DFT results

Compound & Symmetry & System & experiment & Method & Remark & Highest zone-center phonon frequency [cm⁻¹] \\
\hline
rhombohedral Cd$_{3}$Mg$_{2}$Se$_{3}$Te$_{2}$ & No. 160 & uniaxially strained by -3.6% along [0001], zero transverse strain & - & SevenNet-0 (machine-learned potential) & without LO-TO splitting & 294 \\
tetragonal MgSSe$_{4}$Zn$_{4}$ & No. 119 & - & - & SevenNet-l3i5 (machine-learned potential) & without LO-TO splitting & 317 \\
cubic BaIn$_{2}$Mg & No. 225 & - & - & SevenNet-0 (machine-learned potential) & without LO-TO splitting & 110 \\
trigonal GeIKO$_{6}$ & No. 149 & - & - & GGA-PBEsol & without LO-TO splitting & 688 \\
LiTaIrAl & F-43m & +3% biaxial strain in the (001) plane & - & r²SCAN+D3(BJ) & without LO-TO splitting & 458 \\
trigonal AlAs$_{2}$Ga$_{3}$P$_{2}$ & No. 156 & +0.8% [1$\bar{1}$00] uniaxial strain & - & GGA-PBEsol & without LO-TO splitting & 417 \\
trigonal CNbTa & No. 157 & - & - & GGA-PBEsol & without LO-TO splitting & 683 \\
triclinic nitrogen dioxide (NO$_{2}$) & No. 2 & 4 GPa & NO2 (Im-3) at ambient pressure: highest zone-centre phonon = 1724 cm⁻¹ (Raman) & rVV10 & without LO-TO splitting & 1662 \\
KLiZnTe2 & P3m1 & - & - & r²SCAN & without LO-TO splitting & 335 \\
rhombohedral Cs$_{4}$Sb$_{2}$Zn & No. 166 & - & - & GGA-PBEsol & without LO-TO splitting & 276 \\
tetragonal AsGaNi$_{5}$ & No. 123 & - & - & SevenNet-l3i5 (machine-learned potential) & without LO-TO splitting & 274 \\
B19 MoRh & Pmma & - & - & r²SCAN & without LO-TO splitting & 219 \\
MgAl3O & Pm-3m & - & - & DFT-LDA & without LO-TO splitting & 247 \\
rhombohedral Ag$_{3}$K$_{3}$P$_{2}$ & No. 166 & - & - & DFT-LDA & without LO-TO splitting & 343 \\
ZrNiAgAl & P-6m2 & - & - & GGA-PBEsol & without LO-TO splitting & 321 \\
NbRh5 & Cmmm & -2.4% biaxial strain in the (001) plane & - & r²SCAN & without LO-TO splitting & 269 \\
monoclinic MoNa$_{2}$O$_{2}$S$_{2}$ & No. 15 & - & - & HISS & doubtful: it relaxed to a cell whose proportions differ from the given one's by over 8%; without LO-TO splitting & 958 \\
BaRhAg2 & R-3m & - & - & GGA-PBEsol & without LO-TO splitting & 193 \\
triclinic AsIn$_{3}$S$_{4}$Zn & No. 1 & - & - & r²SCAN+D4 & without LO-TO splitting & 325 \\
HfTiVN3 & P3m1 & +0.8% biaxial strain in the (0001) plane & - & r²SCAN & without LO-TO splitting & 571 \\
orthorhombic B$_{2}$Hf$_{2}$In & No. 65 & - & - & PET-MAD-S 1.6 (machine-learned potential) & doubtful: it relaxed to a cell whose proportions differ from the given one's by over 8%; without LO-TO splitting & 956 \\
NiAgIn4 & P4/mmm & - & - & HSE & without LO-TO splitting & 182 \\
orthorhombic Mn$_{2}$S$_{4}$Sn & No. 65 & - & - & MACE-MPA-0 (machine-learned potential) & without LO-TO splitting & 282 \\
trigonal Ir$_{2}$Zn$_{3}$ & No. 164 & - & - & GGA-PBEsol & without LO-TO splitting & 269 \\
trigonal Be$_{2}$KLiP$_{2}$ & No. 164 & - & - & GGA-PBEsol & without LO-TO splitting & 647 \\
phenacite-type germanium(IV) nitride & - & - & Ge3N4 (Fd-3m): highest zone-centre phonon = 854 cm⁻¹ (polycrystal, Raman) & GGA-PBEsol & without LO-TO splitting & 890 \\
cubic AlCa$_{2}$O$_{6}$Ta & No. 225 & - & - & AM05 & without LO-TO splitting & 911 \\
cubic SSe$_{3}$Y$_{4}$ & No. 221 & - & - & GGA-PBEsol & without LO-TO splitting & 241 \\
orthorhombic strontium indate (SrIn$_{2}$O$_{4}$) & No. 62 & +1.6% biaxial strain parallel to (001) & - & GGA-PBEsol & without LO-TO splitting & 587 \\
Ag2AuIn & P4/mmm & - & - & r²SCAN & without LO-TO splitting & 144 \\
CdHg2Zn2Se5 & R3m & - & - & Stillinger-Weber (force field) & without LO-TO splitting & 315 \\
tetragonal BaGe$_{3}$Pd & No. 107 & 1 GPa & - & GGA-PBEsol & without LO-TO splitting & 210 \\